Calculated properties

Calculations on Sn2Cd2STe3 (P4/mmm) with DFT (PBEsol) yield a heat of formation of -0.29 eV per atom.

With PET-OMat-S (machine-learned potential), we obtain for GaAsS4 (I-4) an isotropic shear modulus μ (Hill approximation) of 11.27 GPa, a VRH-averaged elastic modulus E of 27.45 GPa, a c11 of 30.87 GPa, a c12 of -0.90 GPa, a c13 of 16.78 GPa and a c33 of 32.01 GPa.

With SevenNet-l3i5 (machine-learned potential), we obtain for Cd4BeSe3Te2 (Imm2) an isotropic shear modulus μ (Hill approximation) of 14.77 GPa, a VRH-averaged elastic modulus E of 39.75 GPa, a VRH Poisson's ratio of 0.345, an isotropic aggregate V_P of 3.422 km/s, a polycrystalline transverse sound velocity of 1.664 km/s and a Debye temperature (elastic) of 179.9 K.

Calculations on Bi4CuPd3Sr2 (P-4m2) (-0.8% [100] uniaxial strain) with DFT (PBEsol) yield a volume of 24.7 Å³/atom.

With MEAM (force field), we obtain for FeCo3Mn4 (P4/mmm) a lowest q = 0 optical phonon frequency ν_opt (minus sign if imaginary) of 98.66 1/cm.

With DFT (r2SCAN), we obtain for Al2Mg3O6 (R3m) an isotropic shear modulus μ (Hill approximation) of 59.79 GPa, a VRH-averaged elastic modulus E of 160.3 GPa, a c11 of 254.2 GPa, a c12 of 155.9 GPa and a c13 of 98.91 GPa.

Calculations on W2SSe3 (C2/m) with r2SCAN-L (remark: doubtful: it includes the strain energy of another functional's geometry) yield a total energy with respect to the Imm2-ordered phase of -0.268 meV/atom.

With HSE06+D3, we obtain for dry ice (carbon dioxide) (remark: doubtful: two programs disagree under rVV10) a volume of 15.1 Å³/atom. Measurements on it find a volume of 14.82 Å³/atom (150 K, diffraction).

With HSE12, we obtain for In3Pt (I4/mmm) a theoretical bandgap of 0.00 eV.

With hybrid DFT (HSE06), we obtain for CoGe2F6 (P-1) (in the CrGe2F6 lattice) a theoretical bandgap of 4.92 eV.

With DFT (PBEsol), we obtain for alpha-cristobalite germania (-2% [100] uniaxial strain) a strain energy of 0.845 meV/atom and an applied uniaxial stress (σ > 0 for tension) of -0.813 GPa.

With mBJ, we obtain for magnesium metagermanate ilmenite (-1% [1-100] uniaxial strain) a theoretical direct band gap of 6.315 eV. Experiment gives unstrained MgGeO3 (Pbca) an optical gap of 5.68 eV (polycrystal, 295 K, diffuse reflectance).

Calculations on Ti3Ta7 (C2/m) with DFT (r2SCAN) yield a N(E) within ~0.2 eV of E_F of 1.579 states/eV per atom.

Calculations on TiVCSi (P-3m1) (-0.8% uniaxial strain along [0001]) with AM05 yield a N(E) within ~0.2 eV of E_F of 0.420 states/eV per atom, a strain energy of 0.631 meV/atom and an applied uniaxial stress (σ > 0 for tension) of -2.263 GPa.

With MACE-MPA-0 (machine-learned potential), we obtain for anatase HfO2 (I41/amd) an energy relative to the fluorite phase of -68.21 meV/atom.

With DFT (PBEsol), we obtain for La2NiGaO6 (C2/m) (spins alternating (110) planes) a maximum local spin moment of 0.680 μB and a total energy relative to the FM-initialised calculation of 12.27 meV per Ni atom.